Computed values

PBE0@PBE predicts that a sheet of AlCl3 (space group C2/m) (3 layers) has a theoretical smallest direct gap of 7.546 eV.
rev-vdW-DF2 predicts that a two-dimensional (2D) nanosheet of MgPbO2 (space group P4mm) (1 layer) (remark: doubtful) has an ionization energy of 4.9 eV.
SevenNet-0 (machine-learned potential) predicts that Y2TiNiO6 (space group P21/c) has a transverse speed of sound in a polycrystal of 3.505 km/s and an elastic Debye temperature of 517.1 K.
r2SCAN+SOC predicts that a (11-20) slab of PbSi7 (space group R3m) (3.9 Å film) (remark: doubtful: it includes the strain energy of another functional's geometry) has a surface energy of 1.0 J/m2.
PET-OMat-S (machine-learned potential) predicts that MgHgSe2 (space group R3m) has a volume of 29 Å³/atom.
BLYP predicts that Cu6In3Al2GaO12 (space group P-31m) (remark: doubtful) has a hole mass (harmonic mean over directions) of 3.661 m_e.
HSE03 predicts that Si incorporated on the Bi sublattice (4-fold site) in a sheet of Bi2OS2 (1 in 8) (remark: doubtful: the k-mesh, or the interpolation on it, may be too coarse) has a theoretical widest gap near the Fermi level of 1.019 eV, a net spin moment of the cell of 1 μB and a largest spin moment on one atom of 0.137 μB.
When ZrO2 (phase not stated) is measured, the electron affinity is 2.07 eV. LDA gives the (001) surface of monoclinic ZrO2 (space group P21/c) (8.0 Å film) an electron affinity of 3.7 eV.
When InCl (P213) is measured, the volume is 29.56 Å³/atom (diffraction). PBEsol gives indium monochloride (space group Cmcm) a volume of 27 Å³/atom.
PET-MAD-S 1.6 (machine-learned potential) predicts that a neutral Pd antisite on the Hf site in HfPdSi (space group Pnma) (24-atom cell, from the pure elements) has a formation energy of 1.9 eV.
LDA predicts that a (110) slab of RuNiCu3 (space group I4mm) (3.6 Å film) has a net magnetic moment of 0.2 μB/atom.
HSE06 gives a (100) slab of Ge5Si (space group Imm2) (6.0 Å film, hydrogen-capped) a theoretical smallest direct gap of 2.220 eV.
r2SCAN+rVV10 predicts that the (11-20) surface of delta-WN (space group P-6m2) (5.7 Å film) (remark: doubtful: it includes the strain energy of another functional's geometry) has a surface energy of 2.2 J/m2.
As measured, GaP (F-43m) has a bulk modulus of 88.7 GPa (zincblende). PBEsol+D3 predicts that zincblende gallium monophosphide (space group F-43m) has a bulk modulus of 82 GPa.
SCAN gives a neutral Zr vacancy in Cd2ZrO4 (space group Fd-3m) (28-atom cell) a net spin moment of the cell of 4 μB and a largest spin moment on one atom of 0.710 μB.
As measured, bulk Ni3Al (Cu3Au type, Pm-3m) has a band gap of 0 eV (a metal, no gap). PBEsol predicts that a (111) slab of γ′-trinickel aluminide (space group Pm-3m) (8.1 Å film) has a theoretical band gap of 0.0 eV.
SCAN gives a (0001) slab of α-gallium sesquioxide (9.0 Å film) (remark: doubtful: it includes the strain energy of another functional's geometry) a surface energy of 1.3 J/m2.
PBEsol predicts that a (100) slab of Sr2TiSnO6 (space group I4/m) (11.2 Å film) has a surface energy of 1.1 J/m2.
PBE+D3(BJ) gives As incorporated on the Se sublattice (site 2 of 3) in TaMoSSe3 (space group P3m1) (under +1% of biaxial strain in the (0001) plane, 8.33% As) a density of states within about 0.4 eV of the Fermi level of 0.393 states/eV per atom.
PBEsol predicts that a (10-10) slab of 2H-carborundum (space group P63mc) (13.3 Å film, hydrogen-capped) (remark: doubtful: it includes the strain energy of another functional's geometry) has a surface energy relative to the bulk and H2 molecules of 0.000 J/m².
EAM (force field) predicts that a (110) slab of B2 AlNi (4.1 Å film) has a surface energy of 1.9 J/m2.
PBE+D3 gives tetragonal spinel Cu2GeO4 a density of states within about 0.4 eV of the Fermi level of 0.516 states/eV per atom.
PBE gives a neutral N vacancy (site 4 of 4) in HfZr4CN4 (space group Cm) (30-atom cell) a mean outward shift of the defect site's first shell of neighbours of 0.066 Å and a largest shift of a host atom of 0.077 Å.
PBEsol predicts that Cl incorporated on the Se sublattice in a sheet of tantalum(IV) selenide (4.17% Cl) has a height between the outermost atoms of 3.390 Å, a mean distance from the doped site to its 3 nearest neighbours of 2.557 Å and a change in area per atom of -0.406 %.